DFT results

Q: What does PBE0 give for rhombohedral trinickel tellurate (space group R3, rhombohedral)?
A: The calculated electronic band gap is 4.27 eV.
In experiments on it, the optical gap is 2.6 eV (roughly, the onset of strong interband transitions, at 4.2 and 300 K, from optical transmittance, on a single crystal).

Q: What does rVV10 give for tetragonal iridium(IV) oxide (space group P42/mnm, tetragonal)?
A: The unit-cell parameter a is 4.556 Å and the cell length c is 3.217 Å.
Experiment gives it a = 4.499, c = 3.146 Å (rutile).

Q: What does SCAN give for UB4 (space group P4/mbm) (remark: in its own antiferromagnetic order)?
A: The net magnetization is 0.00 μB/atom.

Q: What does HSE06 give for orthorhombic InGdBa2Te5 (space group Cmc21, orthorhombic)?
A: The volume per atom is 37.2 Å^3/atom.
Experiment gives it a volume of 35.32 Å³/atom (153 K, diffraction).

Q: What does r²SCANh give for orthorhombic bismuth orthotantalate (space group Pnna, orthorhombic)?
A: The calculated minimum direct energy gap is 4.39 eV.
Measurements on BiTaO4 (P-1) find a band gap of 2.77 eV (powder, UV-visible diffuse reflectance).

Task: estimate the revTPSS result for monoclinic gallium bromide (space group P21/c, monoclinic) (remark: it relaxed far from the starting structure).
Answer: calculated electronic band gap 4.01 eV

Q: What does r2SCAN give for orthorhombic calcium metastannate (space group Pnma, orthorhombic)?
A: The bulk modulus is 168 GPa.
Measurements on it find a bulk modulus of 163 GPa.

Task: estimate the PBE result for alpha-niobium(IV) oxide.
Answer: volume per atom 12.0 Å^3/atom
Experimentally, it has a volume of 11.69 Å³/atom (diffraction).

Q: What does HSE06 with spin-orbit coupling give for monoclinic Nb2K3AsSe11 (space group Cc, monoclinic) (r2SCAN+rVV10 optimized structure)?
A: The calculated electronic band gap is 1.91 eV.

Q: What does r2SCAN give for zinc-blende AlP (space group F-43m)?
A: The modulus of elasticity in shear (isotropic) is 51.6 GPa, the tensile modulus (isotropic) is 130 GPa, the isotropic Poisson's ratio is 0.260, the c11 is 137 GPa, the c12 is 67.0 GPa and the c13 is 67.0 GPa.

Task: estimate the r²SCAN, at 300 K with vibrations result for H-phase Ti2CS.
Answer: volume per atom 12.6 Å^3/atom
When it is measured, the volume is 12.49 Å³/atom (diffraction).

Q: What does HSE06+D3 give for monoclinic FeTe2O5Br (space group P21/c, monoclinic) (remark: D3 may have made this false)?
A: The calculated minimum direct energy gap is 2.95 eV.

Task: estimate the HSEsol result for half-Heusler hafnium nickel stannide.
Answer: E_f -0.77 eV/atom

Q: What does B3LYP give for CuCrO2 (space group R-3m) (remark: the highest of several in any direction)?
A: The ω_LO(q → 0) is 750 1/cm.

Q: What does LC-ωPBE give for ZnB12O14(OH)10 (space group P21/c) (on the r2SCAN+rVV10 structure)?
A: The calculated minimum direct energy gap is 13.53 eV.

Q: What does rVV10 give for trigonal ZnMn2As2 (space group P-3m1, trigonal)?
A: The m_spin(Mn) is 3.05 μB.